compound; symmetry; system; method; result; experimental value
tetragonal tin monoxide; -; (001) in-plane biaxial strain of +0.5%; PBE+D3(BJ); "length of lattice vector a 3.856 Å; c-axis lattice parameter 4.742 Å; crystal density 6.344 g/cc; average nearest-neighbor distance 2.246 Å; smallest first-neighbour distance of tin 2.246 Å; longest center-to-vertex distance in the Sn coordination polyhedron 2.246 Å"; unstrained SnO (P4/nmm): a = 3.8, c = 4.84 Å, density 6.53 g/cm³ (specific gravity)
tetragonal O6 Re1 W1; P4/mmm; -; GGA-PBE; "length of lattice vector a 3.813 Å; c-axis lattice parameter 7.631 Å; crystal density 6.974 g/cc; average nearest-neighbor distance 1.899 Å; smallest first-neighbour distance of tungsten 1.907 Å; longest center-to-vertex distance in the W coordination polyhedron 1.928 Å"; -
tetragonal Cd2 Rh1; P4/mmm; (001) in-plane biaxial strain of +0.8%; GGA-PBEsol; "length of lattice vector a 4.553 Å; c-axis lattice parameter 2.978 Å; crystal density 8.816 g/cc; average nearest-neighbor distance 2.720 Å; smallest first-neighbour distance of cadmium 2.720 Å; longest center-to-vertex distance in the Cd coordination polyhedron 3.219 Å"; -
rhombohedral O4 Ti1 Zr1; R3̄m; -; r2SCAN meta-GGA; "length of lattice vector a 3.532 Å; c-axis lattice parameter 33.77 Å; crystal density 5.544 g/cc; average nearest-neighbor distance 2.080 Å; smallest first-neighbour distance of oxygen 1.965 Å; longest center-to-vertex distance in the O coordination polyhedron 2.549 Å"; O4 Ti1 Zr1 (orthorhombic, Pbcn): density 5.15 g/cm³ (theoretical density from unit cell)
orthorhombic In2 S1 Te1; Fmmm; uniaxial strain ∥ [001]: +1.6%; r2SCAN meta-GGA; "length of lattice vector a 6.967 Å; b 11.70 Å; c-axis lattice parameter 11.96 Å; crystal density 5.309 g/cc; average nearest-neighbor distance 2.827 Å; smallest first-neighbour distance of sulfur 2.507 Å"; -
LaYAl2S6; R32; +2.4% biaxial strain in the (0001) plane; GGA-PBEsol; "length of lattice vector a 6.834 Å; c-axis lattice parameter 14.79 Å; crystal density 3.948 g/cc; average nearest-neighbor distance 2.483 Å; smallest first-neighbour distance of yttrium 2.721 Å; longest center-to-vertex distance in the Y coordination polyhedron 2.721 Å"; -
α-lead orthovanadate; C2; -; GGA-PBEsol; "length of lattice vector a 9.354 Å; b 6.236 Å; c-axis lattice parameter 7.438 Å; crystal density 7.314 g/cc; average nearest-neighbor distance 1.879 Å; β angle of the conventional unit cell 117.0 °"; a = 9.348 Å (diffraction, on the paper's own axes)
monoclinic Co4 Ge1 Si3; P2₁; -; GGA-PBE; "length of lattice vector a 6.320 Å; b 4.482 Å; c-axis lattice parameter 6.356 Å; crystal density 7.241 g/cc; average nearest-neighbor distance 2.331 Å; β angle of the conventional unit cell 90.01 °"; -